1. HfNi4Sb4Ti2 in Ama2, #40: HSE06 calculated minimum vertical band gap 0.810 eV
2. C7H3F2N in P2_1/m, #11: HSE06+D3 calculated minimum vertical band gap 4.625 eV
3. Br5Cs2STa in I4mm, #107: EV93 (remark: doubtful) directional harmonic mean hole mass ⟨1/mh*⟩⁻¹ 1.929 m_e
4. Co4Cr3Sn2 in P-3m1, #164: HSE06 (remark: not the ground state; doubtful) formation energy from the elements 0.07 eV per atom
5. CoTaTi2 in Ama2, #40, lattice fixed to that of Ti2TaIr: LDA near-Fermi-level density of states (DOS, window half-width ≈ 0.2 eV) 1.275 states/eV per atom
6. Mo2TaTe8W in Imm2, #44: r2SCAN+rVV10 near-Fermi-level density of states (DOS, window half-width ≈ 0.4 eV) 0.298 states/eV per atom
7. HfMg2N4Zr in P2/m, #10, (001) in-plane biaxial strain of +1%: r2SCAN (remark: doubtful) electron band mass 0.38 m_e
8. MoO6W in P4mm, #99, (001) in-plane biaxial strain of -1%: r2SCAN atomic volume 14.0 Å3/atom
9. Ag3AsO4 in P-43n, #218: LDA calculated band gap 0.00 eV [expt.: band gap 1.6 eV (powder)]
10. B2CZr in R-3m, #166: PBEsol (remark: without LO-TO splitting) ω_max(Γ) 1392 cm⁻¹
11. Al3Ti2W in Amm2, #38, lattice fixed to that of WTi2Si3: r2SCAN near-Fermi-level density of states (DOS, window half-width ≈ 0.2 eV) 0.731 states/eV per atom
12. Zr2RuCo in R-3m: PET-OMat-S (machine-learned potential) (remark: not the ground state) atomic volume 17.0 Å3/atom
13. BrInO in Pmmn, #59, lattice fixed to that of TlOBr: HSE06+D3(BJ) calculated minimum vertical band gap 3.398 eV
14. LaRhZn in P-62m, #189: SevenNet-0 (machine-learned potential) atomic volume 21.1 Å3/atom
15. Al3Zr5 in I4/mcm, #140, -2.25% axial strain in the [001] direction: r2SCAN lattice constant a 11.12 Å, c 5.268 Å, crystal density 5.477 g/cm³, average nearest-neighbor distance ⟨dNN⟩ 2.829 Å, d_min(Al–first shell) 2.634 Å, longest Al–neighbour distance in the first coordination sphere 3.090 Å [expt.: unstrained Al3Zr5 (W5Si3 type, I4/mcm): a = 11.049, c = 5.396 Å; unstrained Al3Zr5 (phase not stated): density 5.392 g/cm³ (X-ray density)]
16. Cu3LiTe4Zr in P-43m, #215: AM05 elastic stiffness constant C44 11.79 GPa, polycrystalline Poisson's ratio ν (Hill average) 0.347, polycrystalline longitudinal sound velocity 3.175 km s⁻¹, aggregate shear-wave velocity VS 1.537 km s⁻¹, Debye temperature from elastic constants 173.2 K